1. MgAl4As4Te in Pmn21: HSE06 calculated min. direct gap 1.97 eV, calculated electronic band gap E_g with SOC included 1.86 eV
2. Zr3Al4C6 in R-3m: r2SCAN volume 12 Å³ per atom; vs expt.: Zr3Al4C6 (R3m): volume 11.97 Å³/atom (diffraction)
3. PrClF2 in Pnma: r2SCAN+rVV10 formation energy from the elements -3.9 eV/atom
4. alpha-B2O3 in P3121: HSEsol volume 9 Å³ per atom; vs expt.: volume 9.05 Å³/atom (diffraction)
5. orthorhombic LaZr2N4 (410) surface in Pnma, no. 62: r2SCAN surface energy γ 1.0 J/m^2
6. triclinic In8Ga24O47Te in P1, no. 1: HSE06 net magnetic moment μ 0.0 μB/atom
7. monoclinic Ca8Ge15OsO40 in Pm, no. 6: r2SCANh crystallographic density D_x 5.39 g/cc
8. cubic Ba2GaTaO6 (311) surface in Fm-3m, no. 225: r2SCAN surface energy γ 1.2 J/m^2
9. K2Sn2O3 in I213: r2SCAN+rVV10 volume 20 Å³ per atom; vs expt.: K2Sn2O3 (R-3m): volume 21.28 Å³/atom (diffraction)
10. triclinic RbAg7Al7MoF32 in P1, no. 1: r2SCAN (remark: the magnetic order is undecided) highest magnetic moment on any atom 1.68 Bohr magnetons, saturation magnetization 0.06 T, ferromagnetic stabilization energy relative to the lowest competing magnetic order 0.0 meV per magnetic atom
11. triclinic Na2LiGe3Se2S4 in P-1, no. 2: HSE06 calculated min. direct gap 2.73 eV, calculated electronic band gap E_g with SOC included 2.66 eV, crystallographic density D_x 3.09 g/cc, energy relative to competing phases 8 meV atom⁻¹
12. trigonal Ti2GeO6 in P321, no. 150: HSE06 calculated VBM–CBM gap 4.0 eV